Simulation summary

At the r²SCAN+rVV10 level, LiRb4I5 (R-3m) shows a calculated smallest direct band-gap energy Eg,dir of 4.28 eV and a bandgap calculated with spin–orbit coupling (SOC) of 4.00 eV.

At the hybrid DFT (HSE06) level, Tl2UBr2Cl4 (C2/m) shows a calculated smallest direct band-gap energy Eg,dir of 3.18 eV.

According to hybrid DFT (HSE06), Nb2CsPS10 (Pc) has a calculated smallest direct band-gap energy Eg,dir of 2.48 eV and a bandgap calculated with spin–orbit coupling (SOC) of 2.45 eV.

According to hybrid DFT (HSE06), SnAl2S4 (Cccm) has a calculated smallest direct band-gap energy Eg,dir of 2.65 eV, a bandgap calculated with spin–orbit coupling (SOC) of 2.57 eV and a calculated minimum vertical band gap in the presence of SOC of 2.57 eV.

At the r²SCAN+U+rVV10 level, FeNaKCl4 (P21) shows a calculated smallest direct band-gap energy Eg,dir of 3.07 eV.

According to GW (G0W0 from r²SCAN), Zn4BeS5 (I-4m2) has a calculated smallest direct band-gap energy Eg,dir of 4.09 eV, a quasiparticle weight at the valence band maximum of 0.79, a quasiparticle renormalization factor Z at the CBM of 0.82, a bandgap calculated with spin–orbit coupling (SOC) of 4.07 eV and a calculated minimum vertical band gap in the presence of SOC of 4.07 eV.

At the hybrid DFT (HSE06) level, C5H7CdCl2NO2 (P212121) shows a calculated smallest direct band-gap energy Eg,dir of 4.59 eV and a bandgap calculated with spin–orbit coupling (SOC) of 4.59 eV.

According to hybrid DFT (HSE06), YCeNa2S4 (P2/m) has a calculated smallest direct band-gap energy Eg,dir of 2.79 eV.

At the r²SCAN+U level, Fe2MgBa2B2P4O18 (P1) shows a calculated smallest direct band-gap energy Eg,dir of 3.26 eV.

At the hybrid DFT (HSE06) level, Ag2KF3 (Cmc21) shows a calculated smallest direct band-gap energy Eg,dir of 2.52 eV and a bandgap calculated with spin–orbit coupling (SOC) of 2.42 eV.

According to r²SCAN+rVV10, Fr2SiP2 (Ibam) has a calculated smallest direct band-gap energy Eg,dir of 1.94 eV, a bandgap calculated with spin–orbit coupling (SOC) of 1.41 eV and a calculated minimum vertical band gap in the presence of SOC of 1.94 eV.

At the r²SCAN+U level, Ca2NiPaO6 (C2/m) shows a calculated smallest direct band-gap energy Eg,dir of 1.04 eV and a bandgap calculated with spin–orbit coupling (SOC) of 0.95 eV.

According to hybrid DFT (HSE06), YbReSi2O7 (C2) has a calculated smallest direct band-gap energy Eg,dir of 0.87 eV.

At the GW (G0W0 from r²SCAN) level, chalcopyrite BeGeAs2 shows a calculated smallest direct band-gap energy Eg,dir of 1.91 eV, a quasiparticle weight at the valence band maximum of 0.78, a quasiparticle renormalization factor Z at the CBM of 0.79, a bandgap calculated with spin–orbit coupling (SOC) of 1.43 eV and a calculated minimum vertical band gap in the presence of SOC of 1.80 eV.

According to hybrid DFT (HSE06), cobalt metavanadate (Amm2) has a calculated smallest direct band-gap energy Eg,dir of 2.72 eV.

According to hybrid DFT (HSE06), CaCdO2 (P4/mmm) has a calculated smallest direct band-gap energy Eg,dir of 2.78 eV and a bandgap calculated with spin–orbit coupling (SOC) of 1.78 eV. Measurements on Cd0.5Ca0.5O (alloy, Fm-3m) find an optical gap of 2.83 eV.

At the r²SCAN+rVV10 level, C12H9BBr6MoN4O2 (P-1) shows a calculated smallest direct band-gap energy Eg,dir of 2.45 eV.

At the hybrid DFT (HSE06) level, CsMgI3 (P63/mmc) shows a calculated smallest direct band-gap energy Eg,dir of 4.18 eV, a bandgap calculated with spin–orbit coupling (SOC) of 3.94 eV and a calculated minimum vertical band gap in the presence of SOC of 3.97 eV. In the lab, it shows a band gap of 4.8 eV (CsNiCl3 type, approximate value).

According to DFT (r2SCAN), YSeO4Cl (C2/m) has a calculated smallest direct band-gap energy Eg,dir of 3.60 eV.

According to r²SCAN+rVV10, ZnTlLiTe2 (C2/m) has a calculated smallest direct band-gap energy Eg,dir of 1.73 eV and a bandgap calculated with spin–orbit coupling (SOC) of 1.27 eV.

At the hybrid DFT (HSE06) level, Sr2Sb3 (P21/c) shows a calculated smallest direct band-gap energy Eg,dir of 0.65 eV, a bandgap calculated with spin–orbit coupling (SOC) of 0.44 eV and a calculated minimum vertical band gap in the presence of SOC of 0.63 eV.

According to hybrid DFT (HSE06), TaRa2Li3N4 (C2/c) has a calculated smallest direct band-gap energy Eg,dir of 3.16 eV, a bandgap calculated with spin–orbit coupling (SOC) of 3.11 eV and a calculated minimum vertical band gap in the presence of SOC of 3.11 eV.

According to hybrid DFT (HSE06), K6H5Cl (C2/m) has a calculated smallest direct band-gap energy Eg,dir of 4.93 eV and a bandgap calculated with spin–orbit coupling (SOC) of 4.92 eV.

At the hybrid DFT (HSE06) level, Ca3PCl3 perovskite shows a calculated smallest direct band-gap energy Eg,dir of 2.75 eV and a bandgap calculated with spin–orbit coupling (SOC) of 2.74 eV.